Calculated properties

- Zr2C (#164): HSE06 volume 17.3 Å³ per atom
- Pb3P4 (#215): PBEsol+D3 (remark: doubtful: this method may have relaxed the cell to another structure than the given one) density of states within about 0.2 eV of the Fermi level 0.648 states/eV per atom
- PtSSe (#186): HSE06 mean electron mass 0.26 electron masses
- Sn2GeC (I-42d): BEEF-vdW energy of formation 0.52 eV per atom
- Ba2FeNbO6 (P4/mmm), P4/mmm order with 33% unlike pairs: mBEEF net moment 0.48 μB per atom
- MnCN2 (#194): PBEsol (remark: not the ground state) volume 11.1 Å³ per atom
- IrSiP (Pmn21), +1.5% biaxial strain in the (010) plane: mBEEF volume 15.1 Å³ per atom
- ordered Sn0.5Ge0.5Se0.25Te0.75 (#6), -0.8% uniaxial strain parallel to [010]: r2SCAN+rVV10 energy relative to the unstrained cell 0.265 meV/atom, uniaxial stress, positive in tension -0.360 GPa
- Mg3S2Se (#8): HSE06 volume 23.8 Å³ per atom
- PbAuAs (#198): PBEsol Poisson's ratio (Hill average) 0.417, longitudinal speed of sound in a polycrystal 2.889 km/s, transverse speed of sound in a polycrystal 1.092 km/s, elastic Debye temperature 129.3 K
- ZnAg2IrSc4 (#166): PET-OMAD-S (machine-learned potential) elastic constant C44 33.34 GPa, Poisson's ratio (Hill average) 0.326, longitudinal speed of sound in a polycrystal 4.533 km/s, transverse speed of sound in a polycrystal 2.303 km/s, elastic Debye temperature 292.9 K
- Al4Ir5Hf (#123), +0.75% uniaxial strain parallel to [001]: mBEEF volume 13.8 Å³ per atom
- NiPd3Au2Sn8 (Pm): r²SCAN density of states within about 0.4 eV of the Fermi level 0.350 states/eV per atom
- NbSn3N (#221): r²SCAN density of states within about 0.2 eV of the Fermi level 0.592 states/eV per atom
- In3SrBa2Ge3H3 (#146): HSE06 calculated smallest direct gap 0.965 eV, median energy of the optical transitions 3.151 eV
- NiIrMnTa (#47): PBEsol energy of formation -0.38 eV per atom
- AgCaAs (#187): r²SCAN volume 23.0 Å³ per atom [experiment: AgCaAs (P-62m): volume = 21.32 Å³/atom (diffraction)]
- Pd2SrGeP (#107): HSE06 (remark: doubtful: it includes the strain energy of another functional's geometry) energy of formation -0.88 eV per atom
- Au2AgSn4 (R-3m): HSE06 bulk modulus 71 GPa
- PtCo3Pd3Mn (#99), in the unit cell of MnFe3Co3Pt: optB88-vdW net moment 1.12 μB per atom
- Al3In2Sc2N7 (#8), -1.6% uniaxial strain parallel to [010]: r²SCAN volume 10.5 Å³ per atom
- SnP2O6F2 (#147): SevenNet-0+D3(BJ) (machine-learned potential) volume 14.0 Å³ per atom
- VRb2F4 (#139), spin spiral with a rotation angle of 120°: LDA largest spin moment on one atom 2.584 μB, energy relative to the parallel start -61.13 meV per V atom
- HfTiAg10 (I4/mmm), +1% uniaxial strain along [001]: MACE-MPA-0 (machine-learned potential) volume 18.2 Å³ per atom
- Zn5In2S8 (I-4m2), -0.8% uniaxial strain along [110]: HSE06 lattice constant a 7.709 Å, lattice constant c 11.04 Å, density 4.115 g/cm³, mean distance to the nearest neighbour 2.344 Å, shortest distance from S to its first shell of neighbours 2.311 Å, longest distance from S to its first shell of neighbours 2.509 Å
- Ga3Rh4Ge (#146), in the unit cell of Co4Ga3Ge: PBEsol mean distance to the nearest neighbour 2.400 Å, mean distance from the Rh site to its 13 nearest neighbours 2.619 Å
- NaYCo4O8 (F-43m), -2% biaxial strain in the (001) plane: PBEsol calculated band gap 0.85 eV
- FeMnCsO6 (#163): HSE06 (remark: not the ground state) largest spin moment on one atom 2.885 μB
- cubic VSrO3: rSCAN (remark: doubtful) net moment 0.20 μB per atom
- ordered In0.6Al0.4P0.6As0.4 (#8): r²SCAN onset of strong absorption (10 per μm) 2.627 eV, reflectance at 589 nm 31.27 %, refractive index at 589 nm 3.528, extinction coefficient at 589 nm 0.178, refractive index at 193 nm 1.386, extinction coefficient at 193 nm 2.611
- Ti3Si4C7 (#160): PBEsol onset of strong absorption (10 per μm) 1.253 eV, reflectance at 589 nm 37.21 %, refractive index at 589 nm 3.906, extinction coefficient at 589 nm 0.903, refractive index at 193 nm 2.486, extinction coefficient at 193 nm 2.003
- PdSiS (#29): r²SCAN lattice constant a 5.803 Å, lattice constant b 5.931 Å, lattice constant c 5.735 Å, density 5.605 g/cm³, mean distance to the nearest neighbour 2.250 Å